Calculated properties

We ran DFT-r2SCAN on Ge₂S₃Sc₅ (space group I4/mmm) and found that its cell volume per atom is 19.1 Å3/atom. We ran r²SCAN+rVV10 on Al₃CoMg₂O₈ (space group R3̄m) and found that its cell volume per atom is 9.4 Å3/atom. When C₅Hf₂W₂Zr (space group R3̄m) is calculated with DFT-r2SCAN, the cell volume per atom is 11.5 Å3/atom. In the lab, PbS (Fm-3m) shows a volume of 25.98 Å³/atom (200 K, diffraction). When galena (PbS) is calculated with rev-vdW-DF2, the cell volume per atom is 26.6 Å3/atom. We ran r²SCAN+U+rVV10 on CuLa₃O₆ (space group P2/m) and found that its cell volume per atom is 14.7 Å3/atom. We ran DFT-HSE06 on NaO₁₂TaW₃ (space group C2/c) and found that its cell volume per atom is 16.1 Å3/atom. When Li2GaAlTe2Se2 (space group Pc) is calculated with HSE06+D3, the cell volume per atom is 24.8 Å3/atom. We ran DFT-r2SCAN on K2PtTe2 (space group Immm) and found that its cell volume per atom is 32.7 Å3/atom. We ran r²SCAN+rVV10 on Ca₄GeS₄Se (space group P2₁/m) and found that its cell volume per atom is 22.8 Å3/atom. We ran DFT-r2SCAN on Ti13Ge2O30 (space group Pmmm) and found that its cell volume per atom is 11.0 Å3/atom. We ran r²SCANh on Cu₂Mg₁₃O₁₆ (space group C2/m) and found that its cell volume per atom is 9.4 Å3/atom. We ran DFT-r2SCAN on Co₃N₄W (space group Pmn2₁) and found that its cell volume per atom is 11.5 Å3/atom. We ran DFT-r2SCAN on ScAu2 (space group I4/mmm) and found that its cell volume per atom is 18.3 Å3/atom. We ran DFT-r2SCAN on Ag₃H₈I₃Si₈ (space group P321) and found that its cell volume per atom is 23.4 Å3/atom. When Ca₂Li₂MgN₄Si (space group P2₁/m) is calculated with DFT-r2SCAN, the cell volume per atom is 11.4 Å3/atom. When Ge₈Ru₁₅Ti₉ (space group F4̄3m) is calculated with DFT-r2SCAN, the cell volume per atom is 13.9 Å3/atom. We ran DFT-HSE06 on AgBa₇Cu₈O₄₈Si₁₆ (space group P1) and found that its cell volume per atom is 13.9 Å3/atom. We ran DFT-r2SCAN on CHf₃KN₄Sc (space group R3m) and found that its cell volume per atom is 13.2 Å3/atom. We ran DFT-PBEsol on CN₃Ti₅ (space group R3) and found that its cell volume per atom is 10.4 Å3/atom. We ran DFT-r2SCAN on Na3HI2 (space group Cmcm) and found that its cell volume per atom is 29.1 Å3/atom. We ran DFT-r2SCAN on CGaHf₃ (space group Cmcm) and found that its cell volume per atom is 16.9 Å3/atom. In the lab, ZnSO4·H2O (C2/c) shows a volume of 9.83 Å³/atom (diffraction). We ran DFT-r2SCAN on ZnSO₄·H₂O (space group C2/c) and found that its cell volume per atom is 9.8 Å3/atom. We ran DFT-r2SCAN on As₂HgSn₆ (space group Fd3̄m) and found that its cell volume per atom is 34.0 Å3/atom. We ran DFT-r2SCAN on TiVSb4 (space group P4/mcc) and found that its cell volume per atom is 21.4 Å3/atom. When CaPt (space group P213) is calculated with DFT-r2SCAN, the cell volume per atom is 21.7 Å3/atom. We ran r²SCAN+rVV10 on Ba2Sr2ZnTiSb2O12 (space group R-3) and found that its cell volume per atom is 12.9 Å3/atom. When Co₁₆Ni₁₃ (space group I4̄3m) is calculated with DFT-r2SCAN, the cell volume per atom is 10.8 Å3/atom. We ran DFT-r2SCAN on CuMgBe2AlO5 (space group R3m) and found that its cell volume per atom is 8.7 Å3/atom. We ran DFT-r2SCAN on N₆ScTa₃ (space group P1) and found that its cell volume per atom is 13.1 Å3/atom. We ran DFT-r2SCAN on Ni4Ga3Ge4 (space group R-3) and found that its cell volume per atom is 14.5 Å3/atom. When Sc₅Se₄Te₄ (space group P2/m) is calculated with r²SCAN+rVV10, the cell volume per atom is 27.4 Å3/atom. When CaS₄Tb₂ (space group I4̄2d) is calculated with DFT-r2SCAN, the cell volume per atom is 21.1 Å3/atom.